Calculated properties

With DFT (PBEsol), we obtain for hexagonal close-packed aluminium a crystal density of 2.737 g cm⁻³, a ⟨dNN⟩ of 2.832 Å, a lattice constant a of 2.832 Å and an average distance from the Al site to its 12 nearest neighbors of 2.850 Å. In experiments on Al (phase not stated), the density is 2.7 g/cm³ (293 K, cubic).
Calculations on anatase hafnium dioxide with AM05 yield a mean atomic volume of 14.0 Å³ per atom. Measurements on HfO2 (P21/c) find a volume of 11.53 Å³/atom (diffraction).
With DFT (PBE), we obtain for Cs2PbMgBr6 in Pmm2 a direction-averaged hole mass mh (harmonic mean) of 0.472 m₀.
Calculations on FeVAs2 in P-3m1, no. 164 with DFT (PBEsol) yield a magnetization M of 0.30 μB per atom.
Calculations on ordered Sn0.2Si0.8C in P3m1, no. 156 with GFN1-xTB (tight binding) yield a compression modulus of 199 GPa.
With PET-OMat-S (machine-learned potential), we obtain for MoCSi in I4mm, no. 107 (under biaxial strain of +0.8% in the (001) plane) (remark: without LO-TO splitting) a highest-frequency Γ mode without LO–TO splitting of 452 cm-1.
Calculations on BaSrHfTaO6 in F-43m with MACE-MPA-0 (machine-learned potential) yield an arithmetic mean of the Voigt and Reuss shear moduli of 75.16 GPa, a modulus of elasticity (Hill average) of 194.1 GPa, a c11 of 290.3 GPa, a c12 of 87.02 GPa, a c44 of 61.32 GPa and a Hill-averaged Poisson ratio of 0.291.
Calculations on hexaindium heptasulfide in P2_1/m, no. 11 (lattice fixed to that of In6Se7) with HSEsol yield a computed direct gap Eg,dir of 1.179 eV. In the lab, unstrained In6S7 (P21/m) shows a band gap of 0.64 eV (single crystal, electrical conductivity and Hall coefficient against temperature).
Calculations on Y2HfSiO7 in Cm, no. 8 with BLYP+U (remark: doubtful) yield a direction-averaged hole mass mh (harmonic mean) of 4.359 m₀.
With HSE06@PBE, we obtain for In2GaAlO6 in P-6m2, no. 187 (-2.25% biaxial strain in (0001), no Poisson relaxation) a computed direct gap Eg,dir of 4.218 eV.
Calculations on NaSbCl2I2 in P3m1, no. 156 (pressure: 3 GPa) with PBE+D3(BJ) yield a lattice constant a of 4.625 Å, a c-axis lattice parameter of 8.691 Å, a crystal density of 4.841 g cm⁻³ and a ⟨dNN⟩ of 2.876 Å.
Calculations on NbWMo in P3m1, no. 156 with DFT (PBEsol) yield a N(E) within ~0.2 eV of EF of 0.480 states/eV per atom and an average electron speed at the Fermi level of 8.061 10⁵ m/s.
Calculations on AuCuSnBi in P2/m (+0.8% uniaxial strain along [010]) with DFT (PBE) (remark: doubtful) yield a mean strain normal to the load axis of -0.317 %.
Calculations on ordered Sn0.4Si0.6 in R3m, no. 160 (lattice fixed to that of Ge2Si3) with DFT (PBEsol) yield a N(E) within ~0.2 eV of EF of 0.095 states/eV per atom.
Calculations on strontium lanthanum gallate in I4mm, no. 107 (lattice fixed to that of SrYGaO4) with DFT-LDA yield a computed band gap of 3.22 eV.
With r2SCAN meta-GGA, we obtain for a 2D sheet of Ge2Bi2S5 a ⟨dNN⟩ of 2.719 Å, a geometric thickness (center to center of the outermost atoms) of 12.88 Å, a lattice constant a of 3.937 Å and an average distance from the Bi site to its 6 nearest neighbors of 2.847 Å.
Calculations on PbSnO2 in P4mm, no. 99 (+2% uniaxial deformation along [001], cell otherwise fixed) with PBE+D3 yield a lowest zone-centre optic mode frequency (negative when imaginary) of 93.77 cm-1.
With PET-OMAD-S (machine-learned potential), we obtain for 8H-carborundum (-4.5% [0001] uniaxial strain) a mean atomic volume of 10.0 Å³ per atom. As measured, unstrained SiC (8-layer polytype, P63mc) has a volume of 10.34 Å³/atom (diffraction).
With SCAN, we obtain for zinc indium selenide in Aem2, no. 39 (under biaxial strain of -2.4% in the (001) plane) a direction-averaged hole mass mh (harmonic mean) of 0.267 m₀.
Calculations on TaNbRu5Co in Pmm2, no. 25 with PET-OMat-S (machine-learned potential) (remark: without LO-TO splitting) yield a highest-frequency Γ mode without LO–TO splitting of 209 cm-1.
With SevenNet-l3i5+D3(BJ) (machine-learned potential), we obtain for MgZn2O3 in Cmc2_1, no. 36 (Cmc21-type order, 44% pairs of dissimilar atoms) a configurational energy relative to the ordered Cmc21 structure containing 33% unlike pairs of -1.041 meV/atom.
Calculations on Cu3Ag3Sn2 in Pmm2, no. 25 (under biaxial strain of -1% in the (001) plane) with DFT (PBEsol) yield a N(E) within ~0.2 eV of EF of 0.272 states/eV per atom and a half-trace of the in-plane stress tensor (compression negative) of -1.228 GPa.
Calculations on Be4CuAl in F-43m, no. 216 (under biaxial strain of -3% in the (110) plane) with DFT (PBE) yield a mean atomic volume of 9.2 Å³ per atom.
With SCAN, we obtain for AuGaSn in I4mm, no. 107 (remark: doubtful: it includes the strain energy of another functional's geometry) a formation energy from the elements of 0.04 eV/atom.
Calculations on YSc2In2N5 in Cmmm, no. 65 with SevenNet-l3i5 (machine-learned potential) yield a polycrystalline shear wave velocity of 3.906 km/s and a θD from the mean sound velocity of 551.8 K.
Calculations on a sheet of In3GaSe3S with r2SCAN meta-GGA (remark: doubtful) yield a valence band maximum below the vacuum level of 6.25 eV.
Calculations on zinc germanium dinitride in R3m, no. 160 with PET-OMat-S (machine-learned potential) yield a formation energy from the elements of -0.07 eV/atom.
Calculations on IrPt2PdSi4 in Pm (+1% biaxial strain in the (001) plane) with r2SCAN meta-GGA yield a N(E) within ~0.2 eV of EF of 0.226 states/eV per atom, an energy difference ΔE with respect to the unstrained lattice of 2.918 meV/atom and a half-trace of the in-plane stress tensor (compression negative) of 3.096 GPa.
Calculations on ZnPbO2 in P4mm, no. 99 (+1.6% [110] uniaxial strain) with rev-vdW-DF2 yield an energy difference ΔE with respect to the unstrained lattice of 2.163 meV/atom and a stress along the uniaxial loading direction (positive for tension) of 2.683 GPa.
With r2SCAN meta-GGA, we obtain for Ag4InBi in P-6m2, no. 187 a formation energy from the elements of 0.12 eV/atom.
Calculations on NiAg in R-3m with DFT-LDA (remark: doubtful) yield a N(E) within ~0.2 eV of EF of 0.961 states/eV per atom and a spin polarization ratio near the Fermi energy of -25.41 %.
With PBE+D3(BJ), we obtain for ordered AlSe0.5S0.5 in P3m1, no. 156 (under biaxial strain of +1.5% in the (0001) plane) a mean atomic volume of 23.4 Å³ per atom.